crystal & symmetry & case & theory & remark & result & expt. \\
\hline
Mg2Zn3STe4 & R3m & +1% biaxial strain in the (11-20) plane & HSE & - & computed E$_{gap}$ 2.01 eV & - \\
GaAlB$_{2}$Sb$_{4}$ & Pmm2 & - & r²SCAN & - & frequency of the highest optical mode at Γ in the computed cell 525.0 cm⁻¹; ΔE$_{mix}$ vs. Pmm2 GaAl$_{3}$Sb$_{4}$ and Pmm2 GaB$_{3}$Sb$_{4}$ 108.0 meV atom⁻¹ & - \\
CaSc$_{2}$ZrO$_{6}$ & R$\bar{3}$ & - & MS1 & - & conduction-band effective mass 1.62 m_e & - \\
AgBiO$_{2}$ & C2/m & - & r2SCAN+rVV10 & - & V/N 18.0 Å3/atom & - \\
RuN2 & Pnnm & +1.5% uniaxial strain along [001] & r²SCAN & - & a-axis length 4.045 Å; lattice parameter b 4.885 Å; lattice parameter c 2.751 Å; D$_{calc}$ 7.887 g/cm³; avg. NN distance r$_{NN}$ 1.573 Å; shortest N nearest-neighbour distance 1.330 Å & RuN2 (Pnnm): a = 4.073, b = 4.888, c = 2.707 Å (on the paper's own axes) \\
Mg$_{3}$CdO$_{4}$ & Pmmm & - & r²SCAN & - & longest Mg–X distance (X = first-shell neighbor) 2.225 Å & - \\
ScGaAl & P4/nmm & - & r2SCAN-L & - & DOS within ~0.2 eV of E$_{F}$ 0.661 states/eV per atom & - \\
CaRh$_{2}$GeP & I4mm & - & r2SCAN+rVV10 & - & ΔE$_{f}$ -0.98 eV atom⁻¹ & - \\
silver tetracyanoborate & P$\bar{4}$3m & - & GGA-PBEsol & - & ε(0) 3.0 & - \\
ZrTiAg & P4/nmm & - & MACE-MPA-0 (machine-learned potential) & - & G$_{Hill}$ 34.03 GPa; E$_{Hill}$ 91.40 GPa; elastic modulus C$_{11}$ 145.2 GPa; elastic modulus C$_{12}$ 54.09 GPa; elastic modulus C$_{13}$ 86.12 GPa; elastic modulus C$_{33}$ 131.7 GPa & - \\
GaAlNAs & P3m1 & - & r2SCAN-L & - & V/N 16.3 Å3/atom & - \\
Ta2Si3C4Ge & I-4m2 & -4.5% biaxial strain in the (110) plane & MS-PBEl & doubtful & elastic strain energy 41.29 meV atom⁻¹ & - \\
GeTiO$_{4}$ & P2$_{1}$/c & on the lattice of GeSiO4 & HSE & - & computed minimum direct band gap 3.943 eV & - \\
MgZnSSe & Pmm2 & at 1 GPa & r²SCAN & - & V/N 22.3 Å3/atom & - \\
Zn$_{3}$Zr$_{2}$TiN$_{6}$ & P31m & - & r2SCAN+D3(BJ)-ATM & - & mean electronic dielectric constant ε$_{∞}$ 8.600; directionally averaged long-wavelength refractive index 2.933; birefringence (n$_{e}$ − n$_{o}$) -0.351 & - \\
orthorhombic yttrium indate & - & - & SG4 & - & mean electronic dielectric constant ε$_{∞}$ 4.626; directionally averaged long-wavelength refractive index 2.151 & - \\
Cd3SnSe4 & I-42m & - & HSE & - & D$_{calc}$ 5.133 g/cm³; avg. NN distance r$_{NN}$ 2.698 Å; a-axis length 6.308 Å; lattice parameter c 12.55 Å; avg. NN distance at the Sn site (4 neighbors) 2.893 Å & - \\
In$_{3}$AlAs$_{4}$ & P$\bar{4}$3m & - & r²SCAN & - & lowest zone-center optical phonon frequency (negative if imaginary) 54.28 cm⁻¹; mean κ$_{lat}$ (T = 300 K) 18.14 W m⁻¹ K⁻¹; mean phonon thermal conductivity κ$_{ph}$ at 300 K, excluding phonon-isotope scattering 18.16 W m⁻¹ K⁻¹ & - \\
InNa2AsI6 & R3, No. 146 & - & GGA-PBEsol & - & elastic modulus C$_{13}$ 13.75 GPa; elastic modulus C$_{33}$ 23.00 GPa; elastic modulus C$_{44}$ 9.99 GPa; Poisson's ratio (Hill) 0.338; isotropic aggregate V$_{P}$ 2.346 km/s; shear sound speed (polycrystalline) 1.159 km/s & - \\
Al2PAs & P-4m2 & +2.4% uniaxial strain along [001], other dimensions held & LDA & - & computed E$_{gap}$ 1.06 eV & - \\
Sr$_{2}$ScTaO$_{6}$ & P4/mmm & - & LAK & - & ΔE$_{f}$ -3.52 eV atom⁻¹ & - \\
RuW2AlN4 & P3m1 & - & GGA-PBEsol & - & lowest zone-center optical phonon frequency (negative if imaginary) 55.81 cm⁻¹ & - \\
InGaS$_{3}$ & Cmc2$_{1}$ & - & HSE06+D3(BJ) & - & V/N 21.5 Å3/atom & - \\
Te$_{3}$SeO$_{8}$ & Pm & - & SCAN+rVV10 & - & V/N 14.7 Å3/atom & Te3SeO8 (P-1): volume = 14.64 Å³/atom (diffraction) \\
lithium niobite (LiNbO$_{2}$) & - & -3% uniaxial strain along [11-20], other dimensions held & r²SCAN & - & lowest zone-center optical phonon frequency (negative if imaginary) 73.87 cm⁻¹; mean electronic dielectric constant ε$_{∞}$ 8.146; directionally averaged long-wavelength refractive index 2.854 & - \\
ScZrP & P4/nmm & - & MACE-MPA-0 (machine-learned potential) & - & ΔE$_{f}$ -0.99 eV atom⁻¹ & - \\
CaYAg$_{2}$Ge$_{2}$ & P$\bar{3}$m1 & - & HSE & - & V/N 22.0 Å3/atom & - \\
Pt$_{2}$AuZn$_{3}$ & P4/mmm & - & HSE & - & lowest zone-center optical phonon frequency (negative if imaginary) 43.30 cm⁻¹ & - \\
InGe & P4/mmm & - & HSE & without LO-TO splitting & highest-frequency Γ mode without LO–TO splitting 127 cm⁻¹ & - \\
SrCu$_{2}$Sn$_{2}$ & C2/m & +1% uniaxial strain along [001] & PET-MAD-S 1.6 (machine-learned potential) & without LO-TO splitting & highest-frequency Γ mode without LO–TO splitting 201 cm⁻¹ & - \\
Ni$_{3}$CuSi$_{2}$ & P6/mmm & - & LDA & - & DOS within ~0.2 eV of E$_{F}$ 0.468 states/eV per atom & - \\
Rb$_{3}$ClBr$_{2}$ & P$\bar{3}$m1 & at 0.5 GPa & GGA-PBEsol & - & V/N 37.1 Å3/atom & - \\